monoclinic In2GaAlAs4 (Cm)
functional: r²SCAN
ρ: 5.080 g/cm^3
mean nearest-neighbour distance: 2.500 angstrom
cell length a: 13.85 angstrom
b-axis length: 4.166 angstrom
lattice parameter c: 7.207 angstrom
angle β between the conventional lattice vectors a and c: 100.0 deg

hexagonal Pt2B (P63/mmc)
functional: TPSS
DOS within ~0.4 eV of EF: 0.523 states/eV per atom

tetragonal CeSnO4 (P4/nmm), superlattice, 2/2 stacking
functional: MS-PBEl
electron band mass: 0.31 mₑ

ZrNbC (P-3m1), 4 + 4 superlattice
functional: PBEsol+SOC
DOS within ~0.4 eV of EF: 0.754 states/eV per atom

tetragonal Hf2Zn (I4/mmm)
functional: SCAN
DOS within ~0.4 eV of EF: 0.662 states/eV per atom

Ir2PtNi (I-4m2)
functional: r²SCAN
mean atomic volume: 13.6 Å^3/atom

chalcopyrite ZnSiAs2
functional: GGA-PBEsol
ΔEf: -0.17 eV per atom
lab value: formation enthalpy = -92.9 kJ/mol, or -0.241 eV/atom

BaAuAs (P63/mmc)
functional: DFT-LDA
spectral reflectance at 589 nm: 50.78 %
refractive index at 589 nm: 3.198
imaginary refractive index (589 nm): 2.892
refractive index at 193 nm: 1.589
imaginary refractive index (193 nm): 1.720

Gd2SbO2 (I4/mmm)
functional: SOGGA
DOS within ~0.4 eV of EF: 0.147 states/eV per atom
spin polarization P close to the Fermi level: -6.35 %
maximum local spin moment: 6.773 μB

Nb4Cr2IrRh (P4/mmm), 2 + 2 superlattice
functional: r²SCAN
ΔEf: -0.18 eV per atom

monoclinic IrRuO4 (P21), superlattice, 2/2 stacking
functional: SevenNet-l3i5 (machine-learned potential)
ΔEf: -0.82 eV per atom

monoclinic Sr2MgZnP2F2 (P21/m), superlattice, 2/2 stacking
functional: PET-MAD-S 1.6+D3(BJ) (machine-learned potential)
mean atomic volume: 18.6 Å^3/atom

monoclinic AgPO2 (Pm)
functional: rev-vdW-DF2
calculated bandgap energy: 1.16 eV

orthorhombic CoNiPt2 (Pmmm), superlattice, 3/3 stacking
functional: PBEsol+DMFT
highest long-lived on-site d-electron moment in the paramagnetic (PM) phase: 1.264 μB
instantaneous d-shell moment (maximum over sites): 1.797 μB
mass enhancement m*/m: 2.339

monoclinic Al2SeSBr2 (Pm)
functional: TPSS
remark: doubtful: it includes the strain energy of another functional's geometry
ΔEf: -1.08 eV per atom

trigonal Ba2H2O2BrCl (P3m1), superlattice, 1/1 stacking
functional: HSE
mean atomic volume: 22.9 Å^3/atom

CsRb3Pt2Sb4 (Amm2)
functional: GGA-PBEsol
mean atomic volume: 35.4 Å^3/atom

tetragonal TaTiCo6 (I4mm), superlattice, 1/1 stacking
functional: GGA-PBEsol
DOS within ~0.4 eV of EF: 1.258 states/eV per atom
spin polarization P close to the Fermi level: -28.97 %
maximum local spin moment: 1.022 μB

tetragonal MgZnC (P4/mmm), superlattice, 2/2 stacking
functional: HSE
median ħω of optical transitions: 5.470 eV

rhombohedral HgCdSTe (R3m)
functional: r²SCAN
ΔEf: -0.36 eV per atom

monoclinic TlRbLi2TeSe (Pm), superlattice, 2/2 stacking
functional: MACE-MPA-0 (machine-learned potential)
mean atomic volume: 29.2 Å^3/atom

2H-CuAlO2 (P63/mmc)
functional: HSE
cell length a: 2.855 angstrom
lattice parameter c: 11.29 angstrom
ρ: 5.108 g/cm^3
mean nearest-neighbour distance: 1.873 angstrom
average distance from Al to its 6 nearest neighbors: 1.908 angstrom
lab value: a = 2.863, c = 11.314 Å; CuAlO2 (rhombohedral, R-3m): density = 5.104 g/cm³ (X-ray)

monoclinic Ir2SiGeP2 (Pm), superlattice, 2/2 stacking
functional: r²SCAN
B0: 194 GPa

Hf2CrCd (P4/mmm)
functional: r²SCAN
ρ: 11.50 g/cm^3
mean nearest-neighbour distance: 2.834 angstrom
cell length a: 3.268 angstrom
lattice parameter c: 7.049 angstrom
average distance from Cd to its 14 nearest neighbors: 3.194 angstrom